First-principles data

| Crystal | Space group | System | Functional | Remark | Result | experiment |
|---|---|---|---|---|---|---|
| RuCuBC | Amm2 | (010) surface, 3.5 Å film | PBEsol | - | near-Fermi-level density of states (DOS, window half-width ≈ 0.2 eV) 0.791 states/eV per atom | - |
| BaCaAl8 | Cmmm | - | LDA | doubtful: it includes the strain energy of another functional's geometry | formation energy per atom -0.22 eV per atom | - |
| Pb1 Se1 Sn1 Te1(11-20) surface | R3m | slab thickness = 4.4 Å | PBEsol | - | surface formation energy 0.26 J/m² | - |
| Hf1 O4 Sn1(110) surface | I41md | slab thickness = 7.2 Å | MACE-MPA-0 (machine-learned potential) | - | surface formation energy 1.10 J/m² | - |
| As1 Li3 | P63/mmc | - | PBEsol | - | cell volume per atom 16.0 Å^3/atom | volume 16.27 Å³/atom (diffraction) |
| Mo1 Ti1(100) surface | Cmmm | slab thickness = 9.5 Å | optB86b-vdW | - | electron work function 3.89 eV | - |
| R8 Si(10-11) surface | R-3 | 15.1 Å thick hydrogen-passivated film | LDA | - | electron affinity 4.02 eV | - |
| ordered Mg0.2Cd0.2Zn0.6Se(100) surface | Imm2 | slab thickness = 6.1 Å | BLYP | - | ionization energy 5.26 eV | - |
| ordered In0.5Al0.5Sb | R3m | substitutional mercury impurity at the indium site (Hg_In), on 1 of 7 sublattice sites | vdW-DF-C09 | doubtful: it includes the strain energy of another functional's geometry | substitution energy 0.72 eV | - |
| ordered Hg0.5Cd0.5S | Cm | - | HSE06 | - | theoretical largest energy gap near the Fermi level 1.268 eV; theoretical energy separation between the highest filled and lowest empty states 1.268 eV | - |
| D03 Fe3Al | - | - | WC | - | total magnetic moment per atom 1.49 Bohr magnetons per atom | saturation moment per atom 1.3 μB |
| Mo1 Si6 W2(001) surface | C222 | slab thickness = 19.8 Å | PBEsol | - | electron work function 4.35 eV | - |
| ordered Sn0.75Si0.25 | Cm | - | r2SCAN | - | theoretical E_gap 0.00 eV | - |
| ordered Ta0.25Nb0.75Al3 | Pmmm | - | PBEsol | - | near-Fermi-level density of states (DOS, window half-width ≈ 0.4 eV) 0.164 states/eV per atom | - |
| In3Se2S | Cm | sheet, 2 layers | PBE+D3(BJ) | - | cleavage energy E_cl 0.31 J/m² | - |
| Ag1 In1 Ni1(100) surface | I4mm | slab thickness = 9.4 Å | LDA | - | electron work function 4.40 eV | - |
| Ti3CN2 | P-3m1 | (10-10) surface, 10.5 Å film | PBEsol | - | near-Fermi-level density of states (DOS, window half-width ≈ 0.2 eV) 0.389 states/eV per atom | - |
| ordered InTe0.5S0.5(100) surface | Pmn21 | slab thickness = 4.3 Å | PBEsol | - | ionization energy 5.45 eV | - |
| InScAl2O6 | P21/c | (001) surface, 10.3 Å film | vdW-DF-cx | doubtful: it includes the strain energy of another functional's geometry | surface formation energy 1.40 J/m² | - |
| cubic WO3 | - | neutral argon interstitial (Ar_i), oxygen-rich, 32 atoms/cell | r2SCAN | - | E_form 1.89 eV | - |
| Co2 O4 Pd1 Pt1 | P2/m | - | HSEsol | - | theoretical E_gap 0.00 eV | - |
| WMoN2 | P63/mmc | Ti substituting for W, 1 in 8 | PBE | - | substitution energy -3.20 eV | - |
| B2 Te5 | I4/m | substitutional germanium impurity at the boron site (Ge_B), on 1 of 8 sublattice sites | PBE | - | unit cell dimension a 8.010 angstrom; cell parameter along the c axis 6.290 angstrom; mean dopant-site bond length (CN = 4) 2.697 angstrom; per-atom volume change ΔV/V_0 2.618 % | - |
| Bi2Al4O9 | Pbam | neutral O vacancy (site 3 of 4), 30-atom cell | PBEsol | - | average nearest-neighbor outward relaxation at the defect site -0.054 angstrom; largest atomic shift in the host crystal 0.413 angstrom | - |
| B1 PbSe(110) surface | - | slab thickness = 8.6 Å | PBEsol | - | electron affinity 3.65 eV | PbSe (Fm-3m): electron affinity 4.2 eV |
| orthorhombic MgSiN2 | Pna21 | neutral magnesium vacancy (V_Mg), 32-atom host supercell, chemical potentials taken from the elemental phases | r2SCAN | - | E_form 6.54 eV | - |
| ordered GaTe0.5Se0.5 | R3m | ultrathin sheet, 1L | HSE06@PBE | doubtful | electron affinity 3.88 eV | - |
| Hf4CN3 | C2/m | - | PET-OMat-S (machine-learned potential) | - | compression modulus 250 GPa | - |
| Co2 Pd1 Si6 | P-3m1 | - | PBEsol | - | theoretical E_gap 0.00 eV | - |
| rock salt AgCl(001) surface | Fm-3m | slab thickness = 16.3 Å | PBEsol | - | electron affinity 4.52 eV | AgCl (Fm-3m): electron affinity 3 eV |
| Al1 Cl3 | C2/m | ultrathin sheet, 2 layers thick | PBE0@PBE | - | ionization energy 9.22 eV | - |
| Ta2O5 | Cmmm | neutral Ta vacancy, 28-atom cell | optB86b-vdW | doubtful: the moment doesn't fit the electron count, so bands are partly filled on this k-mesh | theoretical largest energy gap near the Fermi level 1.402 eV; theoretical energy separation between the highest filled and lowest empty states 0.000 eV | undoped Ta2O5 (phase not stated): band gap 3.9 eV |